Calculated properties

According to HSE06, thallium iron selenide (TlFe$_2$Se$_2$) (C2/m, #12) has a computed energy gap of 1.24 eV.
At the HSE06 level, IrPSe (P213) shows a computed energy gap of 2.26 eV.
According to HSE06, manganese platinum nitride (Mn$_3$PtN) (P4/nmm, #129) has a computed energy gap of 0.00 eV.
According to PBE, orthorhombic BaI$_2$ (NSP calculation) has a computed energy gap of 3.52 eV.
At the DD-r²SCANH level, TiSi$_2$O$_6$ (Fdd2, #43) shows a computed energy gap of 9.07 eV.
According to r²SCAN+U, elpasolite Rb$_2$KCoF$_6$ (NSP calculation) has a computed energy gap of 3.91 eV.
According to PBE0, cesium sodium lutetium fluoride (Cs$_2$NaLuF$_6$) (Fm$\bar{3}$m, #225) has a computed energy gap of 9.62 eV.
At the HSEsol level, Li$_5$Te$_2$Br (R3m, #160) shows a computed energy gap of 3.48 eV.
At the HSE06 level, Ti$_2$SeS$_3$ (Pm, #6) shows a computed energy gap of 0.27 eV.
At the GW (G0W0@r²SCAN) level, scheelite-type LuVO4 (I41/a) shows a computed energy gap of 4.53 eV. In experiments on LuVO4 (I41/amd), the band gap is 3.76 eV (optical absorption).
At the r²SCAN level, potassium chromium selenide (KCrSe$_2$) (R3m, #160) shows a computed energy gap of 1.23 eV.
According to r²SCAN+rVV10, Cu3MoI3Cl3 (R-3) has a computed energy gap of 0.60 eV.
According to PBE, intermetallic KPb$_2$ (I4/mcm, #140) has a computed energy gap of 0.00 eV.
At the r²SCAN+rVV10 level, thallium scandium fluoride (TlSc$_2$F$_7$) (Cmmm, #65) shows a computed energy gap of 5.02 eV.
According to HSE06, orthorhombic NdCrO$_3$ (remark: 4f levels left out) has a computed energy gap of 4.40 eV. When it is measured, the optical gap is 3.1 eV (at room temperature, from a Tauc plot of absorption, on a polycrystal).
According to PBE, lithium nickel boride (Li$_2$Ni$_6$B) (Fm$\bar{3}$m, #225) has a computed energy gap of 0.00 eV.
According to r²SCAN+rVV10, lead palladium oxide (PbPd$_2$O$_6$) (R$\bar{3}$, #148) has a computed energy gap of 1.59 eV.
At the r²SCAN level, Li4Zr2Br9Cl3 (P1) shows a computed energy gap of 3.21 eV.
At the HSE06 level, lithium scandium zirconium selenide (LiScZr$_2$Se$_6$) (P$\bar{3}$1m, #162) shows a computed energy gap of 1.22 eV.
According to GW (G0W0@HSE06), K$_3$NCl$_6$ (C2/m, #12) (start: HSE06) has a computed energy gap of 5.87 eV.
According to HSE06, double perovskite Ca$_2$AlNbO$_6$ has a computed energy gap of 5.10 eV.
At the G0W0 with spin-orbit coupling level, bismuth gold iodide (BiAu$_3$I$_6$) (R3, #146) shows a computed energy gap of 2.18 eV.
According to HSE06, Be3VN3 (P-6m2) has a computed energy gap of 1.38 eV.
According to r²SCAN+rVV10, Cs5I4Br (R-3m) has a computed energy gap of 4.63 eV.
According to HSE06, TlCuHgTeSe (Pnma) has a computed energy gap of 0.57 eV.
At the r²SCAN level, Ce2SbN (R-3m) shows a computed energy gap of 0.00 eV.
At the DD-r²SCANH level, K$_2$COS$_2$·2H$_2$O (P1, #1) shows a computed energy gap of 5.74 eV.
According to HSE06, thallium beryllium sulfide (Tl$_2$Be$_3$S$_4$) (C222, #21) has a computed energy gap of 1.83 eV.
According to r²SCAN, RbKSrWO$_5$ (C2/m, #12) has a computed energy gap of 3.60 eV.
According to r²SCAN+U, strontium chromium chloride (Sr$_2$CrCl$_6$) (C2, #5) has a computed energy gap of 2.22 eV.
At the PBE level, FeO(OH) (P2$_1$2$_1$2$_1$, #19) shows a computed energy gap of 1.58 eV.
According to HSE06 with spin-orbit coupling, CsRaBiThO$_6$ (F$\bar{4}$3m, #216) has a computed energy gap of 2.80 eV.